compound & space group & case & theory & remark & result & measured \\
\hline
antifluorite Li2Te & Fm-3m & -1.5% biaxial strain in the (001) plane & DFT (PBEsol) & - & lowest optical phonon frequency at Γ (imaginary shown as negative) 266.9 1/cm; ⟨ε$_∞$⟩ 5.100; directionally averaged long-wavelength refractive index 2.258; birefringence Δn (n$_e$ − n$_o$) 0.013 & - \\
BaSrZn & F-43m & - & rSCAN & - & D(E) averaged from about 0.2 eV below to about 0.2 eV above E$_F$ 1.432 states/eV per atom; average Fermi velocity 2.888 10⁵ m/s & - \\
Pd2AuGaSn & P3m1 & - & MACE-MPA-0 (machine-learned potential) & - & heat of formation -0.35 eV/atom & - \\
BaLi$_2$P$_2$ & I4/mmm, #139 & - & DFT-LDA & doubtful: the gap is so narrow that the bands may be crossed or inverted & calculated E$_{gap}$ 0.05 eV & - \\
CGe$_3$Si$_4$ & Amm2, #38 & - & r2SCAN meta-GGA & without LO-TO splitting & highest Γ-point phonon frequency 642 1/cm & - \\
Bi2S3 & P21/c & - & BEEF-vdW & - & volume 27.9 Å3/atom & Bi2S3 (Pnma): volume = 25.35 Å³/atom (diffraction) \\
MnRhPtAu & Pmmm & - & r2SCAN meta-GGA & - & calculated density 15.06 g/cm3; mean nearest-neighbour distance 2.762 Å; a 3.861 Å; b 3.950 Å; lattice parameter c 3.974 Å; avg. NN distance at the Rh site (12 neighbors) 2.778 Å & - \\
Cs$_2$S$_3$Si & C2/m, #12 & - & r2SCAN meta-GGA & - & calculated E$_{gap}$ 3.41 eV & - \\
MoNbPd & P4/nmm, #129 & - & HSE06 hybrid DFT & - & volume 16.0 Å3/atom & - \\
AgAu$_3$NiSn & R3m, #160 & - & r²SCAN+rVV10 & - & calculated E$_{gap}$ 0.00 eV & - \\
BrH$_4$K$_5$ & Immm, #71 & - & DFT-LDA & - & calculated E$_{gap}$ 3.19 eV & - \\
BaBr$_2$CaF$_2$ & P4mm, #99 & - & MS1 & - & heat of formation -3.13 eV/atom & - \\
AsO$_4$Ta & Cmc2$_1$, #36 & - & DFT (PBEsol) & - & lowest optical phonon frequency at Γ (imaginary shown as negative) -171.2 1/cm; ⟨ε$_∞$⟩ 5.629; directionally averaged long-wavelength refractive index 2.373 & - \\
Al$_2$CaGe$_2$ & P4/nmm, #129 & - & r2SCAN meta-GGA & - & calculated density 3.783 g/cm3; mean nearest-neighbour distance 2.693 Å; a 4.664 Å; lattice parameter c 9.658 Å; mean first-shell distance at the Ge site 2.595 Å & - \\
Fr2LuAgBr6 & Fm-3m & -1.5% uniaxial strain along [110] & r2SCAN meta-GGA & - & calculated density 5.713 g/cm3; mean nearest-neighbour distance 2.983 Å; minimum first-shell distance around Ag 2.847 Å; longest center-to-vertex distance in the Ag coordination polyhedron 2.892 Å; ⟨ε$_⊥$⟩ 0.489 % & - \\
Al$_3$AsInSb$_3$ & P3m1, #156 & at the lattice parameters of InGa$_3$AsSb$_3$ & PET-MAD-S 1.6 (machine-learned potential) & without LO-TO splitting & highest Γ-point phonon frequency 353 1/cm & - \\